First-principles data

According to r²SCAN, Ag incorporated on the Cu sublattice in CuPbSe3Yb (No. 63) (on 1 of 6 sublattice sites) has a length of lattice vector a of 4.022 Å, a b of 13.69 Å, a c of 10.63 Å, an average distance from the impurity site to the 4 nearest atoms of 2.634 Å and a ΔV/V (per-atom volumes) of 0.793 %.
At the rVV10 level, Ga substituting for Sn in TlSnCl3 (P-1) (1 in 6) shows a length of lattice vector a of 4.198 Å, a b of 8.330 Å, a c of 8.650 Å, an average distance from the impurity site to the 5 nearest atoms of 2.618 Å and a ΔV/V (per-atom volumes) of -1.278 %.
At the r²SCAN level, Al incorporated on the Pt sublattice in BPd2Pt6 (No. 225) (on 1 of 24 sublattice sites) shows a length of lattice vector a of 8.060 Å, a mean shortest interatomic distance from the doping site of 2.367 Å and a ΔV/V (per-atom volumes) of -0.244 %.
At the r²SCAN level, Sc incorporated on the Zr sublattice in Al5Ni2Zr (No. 12) (on 1 of 4 sublattice sites) shows a length of lattice vector a of 5.645 Å, a b of 5.645 Å, a c of 7.781 Å, an average distance from the impurity site to the 12 nearest atoms of 2.895 Å and a ΔV/V (per-atom volumes) of 0.086 %.
At the r²SCAN level, Mo incorporated on the Cu sublattice in CuInTe2 (copper indium telluride) (No. 122) (on 1 of 8 sublattice sites) shows a length of lattice vector a of 6.279 Å, a c of 12.52 Å, an average distance from the impurity site to the 4 nearest atoms of 2.609 Å and a ΔV/V (per-atom volumes) of 1.842 %.
According to PBEsol, Sb incorporated on the Pt sublattice in L12 Ni3Pt (No. 221) (on 1 of 8 sublattice sites) has a length of lattice vector a of 3.608 Å, an average distance from the impurity site to the 12 nearest atoms of 2.577 Å and a ΔV/V (per-atom volumes) of 0.740 %.
According to PBEsol, Mn3Co4Si (I4/mmm) has a length of lattice vector a of 3.952 Å and a c of 11.20 Å.
According to r²SCAN, Na incorporated on the Sr sublattice in PdSbSr (No. 109) (on 1 of 10 sublattice sites) has a length of lattice vector a of 4.543 Å, a c of 15.70 Å, an average distance from the impurity site to the 12 nearest atoms of 3.457 Å and a ΔV/V (per-atom volumes) of -0.503 %.
At the r²SCAN level, La incorporated on the Ca sublattice (next to 8 Ag) in Ag2Ca3Ga (No. 123) (x_La = 8.33%) shows a length of lattice vector a of 3.649 Å, a c of 11.28 Å, an average distance from the impurity site to the 8 nearest atoms of 3.225 Å and a ΔV/V (per-atom volumes) of 1.078 %.
According to r²SCAN, As incorporated on the Bi sublattice in BiCu4Mg (No. 216) (on 1 of 4 sublattice sites) has a length of lattice vector a of 7.104 Å, an average distance from the impurity site to the 16 nearest atoms of 2.922 Å and a ΔV/V (per-atom volumes) of -2.314 %.
At the r²SCAN level, As substituting for Ga in zinc-blende GaP (F-43m) (1 in 16) shows a length of lattice vector a of 5.478 Å, an average distance from the impurity site to the 4 nearest atoms of 2.516 Å and a ΔV/V (per-atom volumes) of 1.451 %.
At the r²SCAN level, Ag4BiSb (No. 216) shows a length of lattice vector a of 7.989 Å.
According to r²SCAN, CTeY3 (No. 63) has a length of lattice vector a of 3.868 Å, a b of 12.55 Å, a c of 9.703 Å, a density of 5.728 g cm⁻³, a mean nearest-neighbor separation of 2.640 Å and a shortest nearest-neighbor distance of 2.499 Å.
At the r2SCAN+rVV10 level, NbOI3 (C2) shows a length of lattice vector a of 14.59 Å, a b of 3.928 Å and a c of 12.61 Å. When it is measured, a = 14.624, b = 3.991, c = 12.602 Å (X-ray diffraction, on the paper's own axes).
At the r2SCAN+D3(BJ) level, Br incorporated on the Te sublattice in ordered PtSe1.5Te0.5 (No. 6) (on 1 of 4 sublattice sites) shows a length of lattice vector a of 5.253 Å, a b of 3.793 Å, a c of 6.584 Å, an average distance from the impurity site to the 3 nearest atoms of 2.671 Å and a ΔV/V (per-atom volumes) of 0.323 %.
According to PBEsol, CuSbSe3Sn (No. 11) has a length of lattice vector a of 8.245 Å, a b of 3.993 Å, a c of 8.829 Å, a density of 6.290 g cm⁻³, a mean nearest-neighbor separation of 2.665 Å and a β (conventional cell) of 100.7 deg.
At the r²SCAN level, Cu3PSe4 (I-42m) shows a length of lattice vector a of 5.503 Å and a c of 10.80 Å.
At the r²SCAN level, In7GaPAs7 (P1) shows a length of lattice vector a of 4.252 Å, a b of 7.375 Å and a c of 14.61 Å.
At the r²SCAN level, Pd6Au5Ag (P2/m) shows a length of lattice vector a of 4.897 Å, a b of 5.695 Å, a c of 6.940 Å, a density of 14.85 g cm⁻³, a mean nearest-neighbor separation of 2.828 Å and a β (conventional cell) of 90.19 deg.
According to r²SCAN, D03 AlCu3 has a length of lattice vector a of 5.784 Å. Experiment gives it a = 5.84 Å (β1, BiF3 type, listed for 300-600 C).
At the r²SCAN level, Os incorporated on the Fe sublattice in B2 iron monosilicide (x_Os = 6.25%) shows a length of lattice vector a of 2.745 Å, an average distance from the impurity site to the 8 nearest atoms of 2.439 Å and a ΔV/V (per-atom volumes) of 2.015 %.
According to r²SCAN, Hf incorporated on the Mg sublattice in zincblende magnesium selenide (on 1 of 27 sublattice sites) has a length of lattice vector a of 5.961 Å, an average distance from the impurity site to the 4 nearest atoms of 2.638 Å and a ΔV/V (per-atom volumes) of 0.720 %.
According to r²SCAN, C2SiV (No. 156) has a length of lattice vector a of 3.113 Å and a c of 15.59 Å.
At the r²SCAN level, Mn incorporated on the Co sublattice in AsCoNi (No. 216) (on 1 of 8 sublattice sites) shows a length of lattice vector a of 5.371 Å, an average distance from the impurity site to the 4 nearest atoms of 2.309 Å and a ΔV/V (per-atom volumes) of 0.205 %.